First-principles data

formula & space group & functional & calculated VBM–CBM gap [eV] & experiment \\
\hline
delafossite AgAlO₂ & R3̄m, rhombohedral & mTASK & 2.27 & band gap = 3.2 eV (3-layer polytype, powder, diffuse reflectance) \\